Task: estimate the r2SCAN result for α-MgH2 [P42/mnm].
Answer: lattice constant a 4.478 Å and lattice constant c 2.990 Å
In the lab, MgH2 (P42/mnm) shows a = 4.517, c = 3.021 Å.

Task: estimate the HSE06+D3 result for monoclinic SnCs2P2Se6 [P21/c].
Answer: lattice constant a 9.937 Å, lattice constant b 12.513 Å, lattice constant c 11.132 Å and cell angle β 94.64 degrees

Task: estimate the PBEsol result for orthorhombic Sn3ZnCs2Se8 [P212121].
Answer: lattice constant a 7.772 Å, lattice constant b 12.517 Å and lattice constant c 18.439 Å
In the lab, it shows a = 7.815, b = 12.653, c = 18.375 Å (293 K, diffraction, on the paper's own axes).

Q: What does r²SCAN+D3 give for ReB4 [P63/mmc]?
A: The lattice constant a is 2.918 Å and the lattice constant c is 10.758 Å.
Experiment gives ReB4 (P63/mmc) a = 2.93, c = 10.815 Å (hexagonal, puckered boron layers linked by B2 dumbbells, 300 K, synchrotron powder XRD).

Q: What does r2SCAN give for beta-Ga2Se3?
A: The lattice constant a is 6.727 Å, the lattice constant b is 11.829 Å, the lattice constant c is 6.696 Å and the cell angle β is 108.60 degrees.
In the lab, it shows a = 6.661, b = 11.652, c = 6.649 Å (X-ray powder diffraction, on the paper's own axes).

Task: estimate the revPBE+D3 result for monoclinic GdCd4O10B3 [Cm].
Answer: lattice constant a 7.977 Å, lattice constant b 15.812 Å, lattice constant c 3.541 Å and cell angle β 100.03 degrees

Q: What does PBE0 give for chalcopyrite AlAgSe2?
A: The lattice constant a is 6.010 Å and the lattice constant c is 10.971 Å.
Experiment gives AlAgSe2 (I-42d) a = 5.968 Å.

Q: What does revPBE give for double perovskite NbInCa2O6?
A: The lattice constant a is 5.601 Å, the lattice constant b is 5.803 Å, the lattice constant c is 9.817 Å and the cell angle β is 124.87 degrees.

Q: What does PBE give for monoclinic Cu3Ba2NaS5 [C2/m]?
A: The lattice constant a is 16.612 Å, the lattice constant b is 5.567 Å, the lattice constant c is 10.418 Å and the cell angle β is 98.45 degrees.

Q: What does revPBE+D3 give for inverse spinel Fe2CoO4 [Imma] (remark: D3 may have made this false)?
A: The lattice constant a is 5.920 Å, the lattice constant b is 5.815 Å and the lattice constant c is 8.344 Å.

Q: What does vdW-DF-cx give for orthorhombic Bi3CsSe5 [Pnma]?
A: The lattice constant a is 22.517 Å, the lattice constant b is 4.140 Å and the lattice constant c is 12.388 Å.
When it is measured, a = 22.74, b = 4.171, c = 12.472 Å (293 K, diffraction, on the paper's own axes).

Task: estimate the BLYP result for cubic Al2FeO4 [Fd-3m].
Answer: lattice constant a 8.272 Å
As measured, Al2FeO4 (Fd-3m) has a = 8.149 Å (spinel).

Q: What does revTPSS give for cubic CdEr2S4 [Fd-3m]?
A: The lattice constant a is 11.165 Å.
Experiment gives it a = 11.198 Å (spinel).

Task: estimate the vdW-DF2 result for cubic TiCu3LiS4 [P-43m].
Answer: lattice constant a 5.656 Å
As measured, TiCu3LiS4 (P-43m) has a = 5.506 Å (single crystal, 293 K, single-crystal X-ray diffraction).

Q: What does PBE0 give for perovskite CuKF3 [I4/mcm]?
A: The lattice constant a is 5.936 Å and the lattice constant c is 7.837 Å.
When it is measured, a = 4.141 Å (tetragonal polytype, I4/mcm, perovskite subcell).

Task: estimate the PBE+D3 result for hexagonal Pb3Y5 [P63/mcm].
Answer: lattice constant a 8.974 Å and lattice constant c 6.551 Å

Q: What does AM05 give for monoclinic Mo2S3 [P21/m]?
A: The lattice constant a is 6.066 Å, the lattice constant b is 3.151 Å, the lattice constant c is 8.535 Å and the cell angle β is 102.76 degrees.

Task: estimate the revTPSS result for orthorhombic ZnBi2B2O7 [Pba2].
Answer: lattice constant a 10.856 Å, lattice constant b 10.989 Å and lattice constant c 4.917 Å
When ZnBi2B2O7 (Pba2) is measured, a = 10.823, b = 11.016, c = 4.884 Å (293 K, diffraction, on the paper's own axes).

Task: estimate the PBE+D3 result for FeB-type YPt [Pnma].
Answer: lattice constant a 6.935 Å, lattice constant b 4.499 Å and lattice constant c 5.520 Å

Task: estimate the SCAN result for monoclinic V2NaO4 [C2/c].
Answer: lattice constant a 11.664 Å, lattice constant b 5.770 Å, lattice constant c 5.091 Å and cell angle β 108.46 degrees

Q: What does PBEsol give for CsCl-type RuSc?
A: The lattice constant a is 3.167 Å.
As measured, it has a = 3.203 Å (CsCl type).

Task: estimate the vdW-DF3-opt2 result for GdMnO3 [Pnma].
Answer: lattice constant a 5.648 Å, lattice constant b 7.582 Å and lattice constant c 5.306 Å
Experiment gives it a = 5.866, b = 7.431, c = 5.318 Å (diffraction, on the paper's own axes).

Q: What does RPBE give for rhombohedral InF3 [R-3c]?
A: The lattice constant a is 5.761 Å and the lattice constant c is 14.683 Å.
Experiment gives it a = 5.419, c = 14.43 Å (VF3 type).

Q: What does r2SCAN give for monoclinic In4P6S18 [P21/c]?
A: The lattice constant a is 7.129 Å, the lattice constant b is 10.607 Å, the lattice constant c is 18.394 Å and the cell angle β is 106.70 degrees.